DFT results

Q: What does DFT-LDA give for IrCo in #194 (remark: not the ground state)?
A: The magnetic moment is 0.72 Bohr magnetons per atom.

Task: estimate the PBE+U result for FeLi2As2O7 in #2.
Answer: V/N 13.2 Å³ per atom

Q: What does DFT (PBE) give for α-sodium disulfide in #189 (+2% biaxial strain in the (0001) plane, other dimensions held)?
A: The average nearest-neighbour interatomic distance is 2.546 Å, the shortest Na–neighbor distance in the first coordination shell is 2.905 Å and the distance from Na to its farthest first-shell neighbor is 2.999 Å.

Q: What does MACE-MPA-0 (machine-learned potential) give for Ba2RuTaO6 in P4/mmm (remark: without LO-TO splitting)?
A: The highest phonon wavenumber at q = 0 (without LO–TO splitting) is 615 1/cm.

Task: estimate the PET-OMat-S (machine-learned potential) result for Cr3Na3GeO8 in #10 (+1% uniaxial strain along [010]).
Answer: V/N 11.4 Å³ per atom

Q: What does HSE06@PBE give for ordered SnS1.25Se0.75 in #160 (-1.5% uniaxial strain along [1-100])?
A: The calculated E_g is 1.25 eV.
Measurements on unstrained SnS1.25Se0.75 (alloy, P-3m1) find an optical gap of 1.71 eV (300 K, piezoreflectance).

Q: What does DFT-LDA give for luzonite-type In0.75Ga0.25As in #215 (-4.5% uniaxial strain along [110])?
A: The ρ_calc is 5.800 g/cc, the average nearest-neighbour interatomic distance is 2.495 Å, the shortest Ga–neighbor distance in the first coordination shell is 2.433 Å, the distance from Ga to its farthest first-shell neighbor is 2.460 Å and the average Poisson strain is 1.248 %.

Task: estimate the DFT (PBEsol) result for niobium (Nb) (at 2 GPa).
Answer: V/N 17.2 Å³ per atom
In experiments on Nb (Im-3m) at ambient pressure, the volume is 17.98 Å³/atom (diffraction).